DFT results

| compound | symmetry | case | method | remark | cell volume per atom [A^3/atom] | measured |
|---|---|---|---|---|---|---|
| CsCl-type AgCd | - | - | PET-OMat-S (machine-learned potential) | - | 19.5 | volume = 18.46 Å³/atom (diffraction) |
| hexagonal cadmium monosulfide (CdS) | P6_3/mmc | - | PBE+D3(BJ) | - | 20.6 | CdS (F-43m): volume = 24.81 Å³/atom (diffraction) |
| hexagonal niobium diboride | - | - | GGA-PBE | - | 9.2 | - |
| cadmium(II) telluride (CdTe) | - | - | revTPSS | - | 35.3 | volume = 34.01 Å³/atom (diffraction) |
| rhombohedral ScGaN2 | R-3m | (0001) in-plane biaxial strain of +0.5% | PET-MAD-S 1.6 (machine-learned potential) | - | 10.4 | - |
| AlBPSb | P3m1 | at 12 GPa | r²SCAN | - | 17.5 | - |
| tetragonal PbZnS2 | P-4m2 | - | r²SCAN | - | 26.4 | - |
| CdCo2Ge | Fm-3m | - | PET-OMat-S (machine-learned potential) | - | 13.6 | - |
| wurtzite SiGe | - | (0001) in-plane biaxial strain of +1.2% | GGA-PBEsol | - | 21.6 | - |
| zinc-blende ZnS | F-43m | +3% biaxial strain in the (001) plane | GGA-PBEsol | - | 19.5 | unstrained ZnS (F-43m): volume = 19.09 Å³/atom (diffraction) |
| L12 Au3Ag | Pm-3m | - | r²SCAN | - | 17.4 | - |
| cubic potassium metatantalate | - | (001) in-plane biaxial strain of +1% | PW91 | - | 13.2 | unstrained KTaO3 (Pm-3m): volume = 12.69 Å³/atom (298 K, diffraction) |
| trigonal CdZn2Sb2 | P-3m1 | - | PET-OMat-S (machine-learned potential) | - | 25.0 | - |
| tetragonal TiSiN | I-4m2 | - | PET-OMAD-S (machine-learned potential) | - | 11.0 | - |
| Mg2Si | Fm-3m | - | GGA-PBEsol | - | 21.1 | volume = 21.22 Å³/atom (diffraction) |
| LaRh2Si2 | I4/mmm | - | MACE-MPA-0 (machine-learned potential) | - | 17.8 | - |
| hcp Ag | P63/mmc | at 3 GPa | EAM (force field) | - | 16.6 | Ag (P63/mmc) at ambient pressure: volume = 17.81 Å³/atom (diffraction) |
| tetragonal Zr2Ni | I4/mcm | uniaxially strained by +2.4% along [100] | GGA-PBEsol | - | 17.8 | unstrained Zr2Ni (I4/mcm): volume = 18.32 Å³/atom (diffraction) |
| cubic TiCu2Al | Fm-3m | - | DFT-LDA | - | 12.8 | volume = 13.66 Å³/atom (diffraction) |
| calcite CaCO3 | R-3c | at 10 GPa | r2SCAN+rVV10 | - | 11.0 | CaCO3 (R-3c) at ambient pressure: volume = 12.23 Å³/atom (298 K, diffraction) |
| Na | Im-3m | +0.5% biaxial strain in the (110) plane | GGA-PBEsol | doubtful | 36.5 | unstrained Na (Im-3m): volume = 39.49 Å³/atom (293 K, diffraction) |
| hexagonal RuAu | P-6m2 | - | PET-MAD-S 1.6 (machine-learned potential) | - | 15.4 | - |
| B3 beryllium telluride | - | - | GGA-PBEsol | - | 22.1 | - |
| tetragonal SnSi3 | P-4m2 | - | GFN1-xTB (tight binding) | - | 24.1 | - |